Simulation summary

At the MACE-MPA-0 (machine-learned potential) level, Cd$_5$Mn$_3$Se$_4$Te$_4$ (R3m) (remark: not the ground state) shows a volume of 31.9 Å³ per atom.

At the PET-OMat-S+D3(BJ) (machine-learned potential) level, ZrRhBi (F-43m) shows a volume of 21.6 Å³ per atom.

According to DFT (PBEsol), Fr$_2$KBr$_3$ (P-3m1) has a volume of 44.2 Å³ per atom.

According to SevenNet-0 (machine-learned potential), VPt$_5$ (Cmmm) has a volume of 15.3 Å³ per atom.

At the AM05 level, Tl2PbICl3 (Cm) shows a volume of 39.3 Å³ per atom.

At the MS1 level, Ba$_2$TiSnO$_6$ (Fm-3m) (at 6 gigapascals) shows a volume of 13.1 Å³ per atom.

At the HISS level, AgZn$_2$Ga (R3m) shows a volume of 16.3 Å³ per atom.

According to HSE06 hybrid DFT, Zn$_6$In$_2$N (Fm-3m) has a volume of 16.2 Å³ per atom.

At the DFT-LDA level, BaMgPd2In2 (P-3m1) shows a volume of 23.4 Å³ per atom.

According to GFN1-xTB (tight binding), rock-salt gallium(III) nitride (uniaxial strain ∥ [001]: -2%) has a volume of 10.9 Å³ per atom. When unstrained GaN (P63mc) is measured, the volume is 11.52 Å³/atom (diffraction).

At the r2SCAN+D3(BJ) level, wolframite-type indium niobate (at 8 gigapascals) shows a volume of 11.5 Å³ per atom. When InNbO4 (P2/c) at ambient pressure is measured, the volume is 11.96 Å³/atom (diffraction).

According to HSE06 hybrid DFT, magnesium orthotitanate (Pbam) has a volume of 10.1 Å³ per atom.

At the DFT (PBEsol) level, Cu4Sn (I4/m) (-1.6% biaxial strain in the (001) plane) shows a volume of 13.1 Å³ per atom.

At the DFT (PBEsol) level, MnP-type nickel monosilicide (biaxial ε$_∥$ = +2%, (100) plane) shows a volume of 12.1 Å³ per atom. In experiments on unstrained NiSi (Pnma), the volume is 12.09 Å³/atom (diffraction).

At the DFT (PBEsol) level, EuY$_2$O$_4$I (P4/mmm) shows a volume of 17.8 Å³ per atom.

According to r2SCAN0, ordered CsVTe$_{0.5}$S$_{0.5}$Se$_2$ (P1) has a volume of 32.0 Å³ per atom.

At the PET-OMAD-S (machine-learned potential) level, ordered MgSe$_{0.5}$Te$_{0.5}$ (R-3m) shows a volume of 22.9 Å³ per atom.

At the SevenNet-0 (machine-learned potential) level, TiNb$_3$C$_2$ (P3m1) shows a volume of 14.0 Å³ per atom.

According to HSE06 hybrid DFT, SrTaNO$_2$ (Ima2) has a volume of 13.1 Å³ per atom.

At the r2SCAN meta-GGA level, ordered Pt$_3$Si$_{0.5}$Ge$_{1.5}$ (C2/m) (uniaxial strain ∥ [100]: +0.8%) shows a volume of 15.9 Å³ per atom.

At the DFT (PBEsol) level, Sc$_3$ZnO (P6$_3$/m) shows a volume of 16.3 Å³ per atom.

At the DFT (PBEsol) level, Mg2HfO4 (Pbam) shows a volume of 11.3 Å³ per atom.

At the BLYP level, AgPN$_2$ (I-42d) (at 16 gigapascals) shows a volume of 10.7 Å³ per atom.

According to HSE06 hybrid DFT, MgCdS2 (R-3m) has a volume of 24.5 Å³ per atom.

According to r2SCAN meta-GGA, LuNaSSe (R-3m) has a volume of 23.6 Å³ per atom.

According to DFT-LDA, KGaSe$_2$ (C2/c) (biaxial ε$_∥$ = +2.4%, (001) plane) has a volume of 28.5 Å³ per atom.

At the HISS level, CoNi3 (R-3m) (+2.4% biaxial strain in the (0001) plane) (remark: doubtful: it relaxed to a cell whose proportions differ from the given one's by over 8%) shows a volume of 12.8 Å³ per atom.

According to DFT (PBEsol), Mg$_2$Pb$_2$SnS$_5$ (R3m) (uniaxial strain ∥ [0001]: -2.4%) has a volume of 21.9 Å³ per atom.

At the DFT (PBEsol) level, Al$_5$Sb$_3$Te$_3$ (Pmm2) shows a volume of 30.4 Å³ per atom.

At the r2SCAN meta-GGA level, Y2MnZnC (P4/mmm) (remark: doubtful) shows a volume of 19.3 Å³ per atom.

According to HISS+SOC, W$_3$Si$_4$ (I4/mmm) has a volume of 13.5 Å³ per atom.

At the r2SCAN+SOC level, SrLa2SnO6 (R3) (at 4 GPa) shows a volume of 15.1 Å³ per atom.